When SnPt2SSe5 in Cm, No. 8 is calculated with vdW-DF-cx (remark: doubtful: it includes the strain energy of another functional's geometry), the E_f is -0.39 eV per atom. When a neutral Ru-on-P antisite (RuP) (site 1 of 6) in triclinic ruthenium tetraphosphide (30-atom cell) is calculated with PBEsol, the mean radial displacement of the defect's first coordination shell (positive outward) is 0.013 Å and the max. displacement of host atoms is 0.267 Å. When MgGePAs(11-20) surface in R3m, No. 160 (4.0 Å film) is calculated with PBEsol, the electron affinity χ is 4.28 eV. We ran PBE+D3 on a nanosheet of SnHgSe2 in Cm, No. 8 (1 layer) (remark: doubtful) and found that its electron affinity χ is 4.17 eV. When the (11-20) surface of InGaZnO4 (IGZO) in R3m, No. 160 (8.2 Å film) is calculated with PBEsol (remark: doubtful: it includes the strain energy of another functional's geometry), the specific surface energy is 1.11 J m-2. When the (100) surface of rutile VO2 in P42/mnm (9.1 Å film) is calculated with r²SCAN (remark: doubtful: it includes the strain energy of another functional's geometry), the specific surface energy is 0.74 J m-2. We ran PBEsol on Mg5ZnO6(100) surface in C2/m, No. 12 (12.7 Å film) and found that its electron affinity χ is 1.88 eV. We ran PBE0 on Li2TaNbO6 in R3 and found that its calculated maximum bandgap in the neighbourhood of the Fermi energy is 5.760 eV and its calculated electronic gap between occupied and empty levels is 5.760 eV. We ran WC on rock-salt zirconium carbide in Fm-3m, No. 225 (remark: doubtful: it includes the strain energy of another functional's geometry) and found that its E_f is -0.95 eV per atom. In the lab, it shows a formation enthalpy of -196.65 kJ/mol (298 K). We ran r²SCAN+D3(BJ) on rhombohedral bismuth telluride in R-3m, No. 166 and found that its average volume per atom is 34.9 A^3/atom. As measured, it has a volume of 33.87 Å³/atom (diffraction). When CuPt-ordered In2AsSb(11-20) surface (6.7 Å film) is calculated with PBE+D3(BJ), the ionization energy is 4.61 eV. When Ti5S8 in C2/m, No. 12 is calculated with r²SCAN, the electronic DOS in a window of about ±0.4 eV centered on the Fermi energy is 0.537 states/eV per atom. When WC-type tantalum carbide(11-20) surface (7.6 Å film) is calculated with PET-OMat-S (machine-learned potential), the specific surface energy is 2.33 J m-2. Experiment gives TaC (phase not stated) a mean surface energy of 1.29 J/m² (1373 K). When the (10-10) surface of TiPdGe in P-62m (15.4 Å film) is calculated with PBE, the WF is 4.41 eV. We ran PBE on Hf substituting for Ta (HfTa) in CrTaO4 (chromium tantalate) in Cmmm, No. 65 (under -3% of biaxial strain in the (001) plane ({001} on the underlying tetragonal axes), 1 in 4) and found that its total spin moment per cell is 11 μB and its maximum atom-resolved spin moment is 2.617 μB. We ran r²SCAN on the neutral C vacancy (VC) (site 4 of 4) in Si5C4Ge in Cm, No. 8 (30-atom cell) and found that its electronic DOS in a window of about ±0.4 eV centered on the Fermi energy is 0.042 states/eV per atom. We ran PBEsol on Ru2FeSn in Fm-3m and found that its E_f is 0.00 eV per atom. We ran rev-vdW-DF2 on Sn2BiSb3Te8 in Pm, No. 6 and found that its average volume per atom is 33.0 A^3/atom. We ran r²SCAN on MoN (molybdenum mononitride) in P63/mmc, No. 194 and found that its electronic DOS in a window of about ±0.2 eV centered on the Fermi energy is 0.364 states/eV per atom. We ran MACE-MPA-0+D3(BJ) (machine-learned potential) on GaAl2P3(010) surface in Imm2, No. 44 (5.8 Å film) and found that its specific surface energy is 1.11 J m-2. When a sheet of Sn2Ge2S4TeSe3 is calculated with PBE+D3(BJ) (remark: doubtful: it includes the strain energy of another functional's geometry), the alloy formation energy referenced to the corresponding SnGeS2Se2 and SnGeS2Te2 sheets is -3.067 meV atom⁻¹. We ran r²SCAN on Pb substituting for Al (PbAl) (site 2 of 3) in Ga3Al3N5P in P3m1, No. 156 (1 in 9) and found that its electronic DOS in a window of about ±0.4 eV centered on the Fermi energy is 0.090 states/eV per atom. When Sb substituting for Si (SbSi) (site 1 of 2) in GeSi2N4 in Cc, No. 9 (1 in 8) is calculated with PBE, the total spin moment per cell is 0.902 μB and the maximum atom-resolved spin moment is 0.164 μB. When Al2Ga4PN5 in P1, No. 1 is calculated with SevenNet-l3i5 (machine-learned potential), the average volume per atom is 12.5 A^3/atom.